Computed values

* KBa2AgBr6 (potassium barium silver bromide) (#146): r2SCAN+SOC volume per atom 38.4 Å³/atom
* La-Nb-Ru compound LaNb2Ru3 (#123): PBEsol volume per atom 17.5 Å³/atom
* RbCaSbCl6 (P312): PBEsol volume per atom 33.4 Å³/atom
* NiGe (nickel germanide) (#198): HSE06 volume per atom 12.7 Å³/atom [expt.: NiGe (Pnma): volume 13.40 Å³/atom (diffraction)]